First-principles data

Q: What does PET-OMAD-S (machine-learned potential) give for RbSrCl2Br [P4/mbm]?
A: The shear modulus (Hill average) is 9.42 GPa, the Young's modulus (Hill average) is 24.53 GPa, the elastic constant C11 is 29.72 GPa, the elastic constant C12 is 19.45 GPa, the elastic constant C13 is 8.50 GPa and the elastic constant C33 is 54.62 GPa.

Q: What does rVV10 give for a sheet of Sr2ZnO2I2 [I4/mmm, #139] (1-layer slab)?
A: The formation energy is -2.15 eV/atom.

Q: What does HSE06 hybrid DFT give for the Ba2EuReO6(110) surface [Fm-3m, #225] (film 8.9 angstroms in thickness) (remark: not the ground state)?
A: The largest spin moment on one atom is 6.603 μB.

Task: estimate the r2SCAN meta-GGA result for substitutional cadmium on the antimony site in LaAuSb [P63/mmc, #194] (substituted fraction x = 1/12).
Answer: substitution energy 1.69 eV

Task: estimate the PBEsol+U result for Mn2CoAl [F-43m, #216] (remark: doubtful: the moment doesn't fit the electron count, so bands are partly filled on this k-mesh).
Answer: largest spin moment on one atom 4.134 μB

Task: estimate the HSE06 hybrid DFT result for a (100) film of ScHf2Zn9 (~8 Å thick, indexed on the ordered crystal's axes).
Answer: work function 4.02 eV

Q: What does r2SCAN meta-GGA give for substitutional iodine on the tellurium site in Sr4BiTe3 [Pm-3m, #221] (substituted fraction x = 1/12)?
A: The lattice constant a is 6.748 Å, the mean distance from the doped site to its 6 nearest neighbours is 3.484 Å and the change in volume per atom is 0.510 %.

Task: estimate the DFT (PBEsol) result for Mg2Hg2Pb3GeAs8 [C2, #5].
Answer: energy of mixing from MgHgPb2As4 and MgHgGe2As4 in the I-4 structure 6.960 meV/atom

Q: What does HSE06 hybrid DFT give for the MgZrZn2(110) surface [Fm-3m, #225] (film 20.7 angstroms in thickness)?
A: The calculated band gap is 0.00 eV.

Q: What does r2SCAN meta-GGA give for Fe6CrMo2Mn3 [Immm] (remark: doubtful)?
A: The energy of mixing from Fe2CrMn and Fe2MoMn in the Fm-3m structure is 6.467 meV/atom, the Poisson's ratio (Hill average) is 0.323, the longitudinal speed of sound in a polycrystal is 4.728 km/s, the transverse speed of sound in a polycrystal is 2.418 km/s and the elastic Debye temperature is 347.9 K.

Q: What does HSE06 hybrid DFT give for the Mn2CrGeN(100) surface [I4/mcm, #140] (film 5.2 angstroms in thickness) (remark: doubtful: it includes the strain energy of another functional's geometry)?
A: The surface energy is 0.80 J/m2.

Task: estimate the r2SCAN meta-GGA result for a neutral silver antisite on the aluminum site (next to 7 Ag and 1 Al) in Ca2Ag7Al3 [P2/m, #10] (24-atom supercell).
Answer: density of states within about 0.4 eV of the Fermi level 0.382 states/eV per atom

Q: What does rSCAN give for Mg2GePbP4 [I-4]?
A: The formation energy is -0.30 eV/atom.

Task: estimate the DFT (PBEsol) result for substitutional selenium on the oxygen site in scheelite-type lutetium orthovanadate [I41/a, #88] (3.12% Se-doped).
Answer: calculated widest gap near the Fermi level 1.198 eV and calculated gap between filled and empty levels 1.198 eV
When undoped LuVO4 (I41/amd) is measured, the band gap is 3.79 eV (normal-incidence reflectance maximum).

Q: What does DFT-LDA give for substitutional tungsten on the chromium site in chrome carbide [R-3c, #167] (substituted fraction x = 1/24)?
A: The density of states within about 0.4 eV of the Fermi level is 1.030 states/eV per atom.

Task: estimate the PET-OMat-S (machine-learned potential) result for Zr substituting for Ca (10-fold site) in Ca3SiO [Imma] (1 in 18).
Answer: substitution energy 1.55 eV